Within PBE, the Ca-Pb compound Ca3Pb in Pm-3m, cubic is found to have a heat of formation of -0.4 eV per atom. Li2 O4 Te1 in P-1, triclinic was studied in r2SCAN, where its average volume per atom equals 11 A^3/atom. Experimentally, Li2 O4 Te1 (P4122) has a volume of 10.82 Å³/atom (diffraction). the Hf-Ti-Al compound Hf2Ti5Al13 in Pmm2, orthorhombic was studied in r2SCAN (remark: the magnetic order is undecided), where its net magnetization equals 0.0 μB per atom. the strontium nickel germanide SrNiGe in Cmce, orthorhombic was studied in r2SCAN, where its ρ equals 5.27 g/cc, its cohesive energy per atom equals 3.99 eV per atom and its electronic DOS g(EF) equals 0.722 per eV per atom. Within our DFT code (r2SCAN), SnSe (dopant: Na, doping density: 10^20.37/cm³, growth: 670 °C at anion share 1) is found to have a log10 of the hole concentration in cm⁻³ of 20.49, an acceptor level above the valence band maximum of 0.00104 eV, a log₁₀ of the charge carried by compensating defects in e per cm³ of 16.5 and a supersaturation (μ − μ_sat) of -0.110 eV. Within r2SCAN, a neutral Se vacancy in copper scandium selenide CuScSe2 in P3m1, trigonal is found to have a net magnetic moment of the vacancy supercell relative to the pristine supercell of 0.00 μB. H1 S2 Y1 in P21/m, monoclinic was studied in r2SCAN, where its ρ equals 3.34 g/cc, its signed distance to the hull of all other phases (positive above) equals 7 meV per atom and its cohesive energy per atom equals 4.65 eV per atom. The (101) face of lanthanum ruthenium silicide LaRuSi3 in I4mm, tetragonal was studied in r2SCAN, where its surface energy per unit area equals 1.5 J m-2. Si: silicon with 2 Pt and 2 H added, structure 507383 was studied in r2SCAN, where its relative energy (starting structure = 0) equals -1.83 eV. Within vdW-DF3-opt2, BaBiO2I in Cmcm is found to have a heat of formation of -2.0 eV per atom. Within r2SCAN, HfO2: monoclinic HfO2 with 1 F and 2 H added, in charge state +1, structure b81dc5 is found to have a relative energy (starting structure = 0) of -0.71 eV. The (110) face of Ca-Ir compound Ca2Ir in Fm-3m, cubic was studied in PBE, where its electron work function equals 3.1 eV. Within r2SCAN+rVV10, Li12MgTa4O17 in I4/m is found to have an average volume per atom of 9 A^3/atom. Within r2SCAN, a neutral Si vacancy in B1 Li1 O6 Si2 in C2, monoclinic is found to have a net magnetic moment of the vacancy supercell relative to the pristine supercell of 0.00 μB. Within r2SCAN+rVV10, the barium platinum antimonide Ba5Pt3Sb in R3m, rhombohedral is found to have a net magnetization of 0.0 μB per atom. Within r2SCAN+rVV10, the (100) face of Rb-La-Pt compound RbLaPt4 in F-43m, cubic (differently terminated) is found to have a surface energy per unit area of 1.2 J m-2. Within HSE06, LaGeSbO6 in P312 is found to have a theoretical band gap of 5.5 eV. the Sc-Pt compound Sc2Pt in Pnma, orthorhombic was studied in r2SCAN, where its theoretical band gap equals 0.0 eV. The (10-12) face of strontium beryllium silicide SrBeSi in P63/mmc, hexagonal was studied in PBE, where its surface energy per unit area equals 0.9 J m-2. Al2O3: the α-Al2O3(0001) surface with 1 O and 3 H added, structure 1d24f5 was studied in our DFT code (PBEsol), where its relative energy (starting structure = 0) equals 0.05 eV. the lanthanum platinum antimonide LaPtSb in F-43m, cubic was studied in HSE06, where its theoretical band gap equals 0.8 eV. the bismuth platinum iodide BiPtI in P-3m1, trigonal was studied in HSE06, where its theoretical band gap equals 0.0 eV. The O self-interstitial in Cs8 O9 Sb2 in P-1, triclinic was studied in r2SCAN, where its E_bind (single O interstitial) equals 1.22 eV, its lattice volume expansion due to a single oxygen interstitial equals 7.4 Å^3 and its net spin moment change of the simulation cell after inserting one oxygen atom equals 0.00 μB. Within r2SCAN, the calcium manganese iridium silicide Ca2MnIrSi2 in P21/m, monoclinic is found to have a net magnetization of 0.0 μB per atom. Within r2SCAN+rVV10, the iron telluride FeTe2 in Pa-3, cubic is found to have a net magnetization of 0.0 μB per atom. The (210) surface of B2 LaMg in Pm-3m was studied in PBE, where its electron work function equals 3.0 eV. the strontium lutetium yttrium silicide SrLuY3Si4 in Pmmn, orthorhombic was studied in r2SCAN, where its average volume per atom equals 25 A^3/atom. Within r2SCAN+rVV10, rock-salt YTe in Fm-3m, cubic is found to have a heat of formation of -1.5 eV per atom. an isolated Pb atom in bulk Ir at a temperature of 720 °C was studied in VASP (PBE), where its binding energy between a solute atom and a vacancy equals 0.645 eV, its relaxation volume V_rel of the solute atom equals 7.63 Å^3, its ν0 equals 1.92 THz and its log10 of the solute diffusion coefficient in cm²/s equals -17.51. AlN: AlN with 1 Sc and 2 H added, and 1 Al removed, in charge state +2, structure 7c916d was studied in our DFT code (PBEsol), where its relative energy (starting structure = 0) equals 0.44 eV. O6 Sb1 Sn1 Y1 in P-31c, trigonal was studied in HSE06, where its theoretical min. direct gap equals 5.05 eV. Ge3 O12 Sc2 Sr3 in Ia-3d, cubic was studied in r2SCAN, where its heat of formation equals -2.9 eV per atom.